Computed values

Compound & Symmetry & Case & Method & Remark & Result & expt. \\
\hline
Ag$_2$GeS$_3$ & Cmc2$_1$ & at the r2SCAN geometry & LC-ωPBE & - & calculated energy band gap 6.55 eV & band gap 1.98 eV (optical absorption edge) \\
cubic strontium fluoride & - & - & MS2 & - & calculated energy band gap 7.18 eV & - \\
rock-salt lutetium nitride & - & - & LAK & - & mean atomic volume 13.7 Å³/atom & volume 13.53 Å³/atom (diffraction) \\
marcasite-type osmium diantimonide & - & - & DFT (r2SCAN) & - & formation energy from the elements -0.06 eV atom⁻¹ & formation enthalpy -22.2 kJ/mol (powder, high-temperature direct synthesis calorimetry) \\
B1 lithium chloride & - & - & DFT (PBE) & - & static relative permittivity 15.5 & static permittivity 11.95 \\
heazlewoodite (nickel subsulfide) & - & - & HSE06+D3 & D3 may have made this false & a-axis lattice constant 5.602 Å; lattice parameter c 6.922 Å & a = 5.747, c = 7.135 Å (diffraction) \\
Mn5Si3-type Zr5Si3 & P63/mcm & - & HSEsol & - & characteristic Debye temperature Θ 503 K & Debye temperature 434 K (calorimetric, low-temperature specific heat) \\
C14 HfMn$_2$ & - & - & r2SCAN+rVV10 & - & cohesive energy (E$_c$) 4.74 eV atom⁻¹ & - \\
zirconium triselenide & P2$_1$/m & using the r2SCAN-rVV10 relaxed structure & r2SCAN+rVV10 with independent particles and HSE06's gap & - & high-frequency dielectric constant 9.57 & - \\
Rb2CuVS4 & Fddd & on the r2SCAN+rVV10 structure & HISS & - & calculated energy band gap 2.69 eV & - \\
half-Heusler HfPtSn & - & - & optB86b-vdW & - & calculated minimum direct band gap 1.84 eV & - \\
Ir$_3$La & R$\bar{3}$m & - & DFT (r2SCAN) & - & mean atomic volume 18.5 Å³/atom & - \\
CGeV$_2$ MAX phase & - & - & r2SCAN, harmonic & without LO-TO splitting & highest optical phonon frequency at Γ 665 cm⁻¹ & - \\
potassium trihydrogen selenite & Pbcn & - & vdW-DF3-opt2 & - & formation energy from the elements -1.13 eV atom⁻¹ & formation enthalpy -1329.1 kJ/mol (polycrystal, 298.15 K, solution calorimetry) \\
xenotime holmium phosphate & - & - & PBE0 & 4f levels left out & calculated energy band gap 8.81 eV & - \\
spinel-type potassium tetracyanomercurate & - & - & revTPSS & - & calculated energy band gap 6.15 eV & - \\
jalpaite Ag$_3$CuS$_2$ & - & at the r2SCAN geometry & r2SCANh & - & calculated minimum direct band gap 1.01 eV & band gap 1.05 eV (room-temperature tetragonal, powder, 300 K, diffuse reflectance) \\
hexagonal rhenium diboride & - & - & vdW-DF2 & - & mean atomic volume 9.6 Å³/atom & volume 9.08 Å³/atom (diffraction) \\
BiMn2O5 & Pbam & - & vdW-DF2 & - & formation energy from the elements -1.89 eV atom⁻¹ & - \\
dysprosium gallium garnet (Dy$_3$Ga$_5$O$_{12}$) & - & - & PBE0 & - & formation energy from the elements -2.70 eV atom⁻¹ & - \\
UO2 & Fm-3m & - & HSE06+D3 & in its own antiferromagnetic order & magnetic moment per atom 0.00 Bohr magnetons per atom & - \\
orthorhombic antimony selenide & Pnma & - & revPBE & it relaxed far from the starting structure & high-frequency dielectric constant 8.83 & electronic permittivity 15.1 (Sb2S3 type, single crystal, along c, 300 K, infrared reflectivity) \\
Mn4Nb2O9 & P-3c1 & - & HSEsol & - & formation energy from the elements -2.44 eV atom⁻¹ & - \\
rock-salt zirconium carbide & Fm$\bar{3}$m & - & r2SCANh & - & isotropic shear modulus 179 GPa; isotropic Young's modulus 427 GPa; Poisson coefficient ν in the isotropic approximation 0.197; second-order elastic constant C$_{11}$ 484 GPa; second-order elastic constant C$_{12}$ 110 GPa; second-order elastic constant C$_{13}$ 110 GPa & shear modulus 172 GPa (single crystal, 298 K), Young's modulus 400 GPa (ceramic, typical value), Poisson's ratio 0.19 (cubic), C11 472 GPa (cubic, single crystal, 298 K), C12 100 GPa (roughly, at room temperature, from phonon dispersion curves) \\
zircon-type dysprosium vanadate & - & - & RPBE & - & formation energy from the elements -2.91 eV atom⁻¹ & - \\
B1 lead selenide & - & - & r2SCANh & - & formation energy from the elements -0.68 eV atom⁻¹ & formation enthalpy -103.2 kJ/mol (clausthalite, 298 K) \\
BiErPd & F$\bar{4}$3m & - & HSE06+D3 & - & formation energy from the elements -1.18 eV atom⁻¹ & - \\
distorted-rutile niobium dioxide & I4$_1$/a & - & HSEsol & - & characteristic Debye temperature Θ 606 K & Debye temperature 596 K (low-temperature phase (distorted rutile), from elastic constants) \\
GaHfNi$_2$ & Fm$\bar{3}$m & - & r2SCAN+D4 & - & mean atomic volume 13.6 Å³/atom & volume 13.81 Å³/atom (diffraction) \\
danburite (B$_2$CaO$_8$Si$_2$) & - & - & DFT (PBE) & - & a-axis lattice constant 8.149 Å; unit-cell edge length b 7.802 Å; lattice parameter c 8.857 Å & a = 8.038, b = 8.752, c = 7.73 Å (danburite (orthorhombic Pnam), 300 K, Pnam setting, X-ray diffraction, on the paper's own axes) \\
Na$_3$Li(SO$_4$)$_2$·6H$_2$O & R3c & - & optB88-vdW & - & a-axis lattice constant 8.395 Å; lattice parameter c 30.129 Å & a = 8.44, c = 30.19 Å \\
tetragonal WSi2 & I4/mmm & - & r2SCAN+D3 & - & a-axis lattice constant 3.195 Å; lattice parameter c 7.773 Å & a = 3.213, c = 7.887 Å (C11b) \\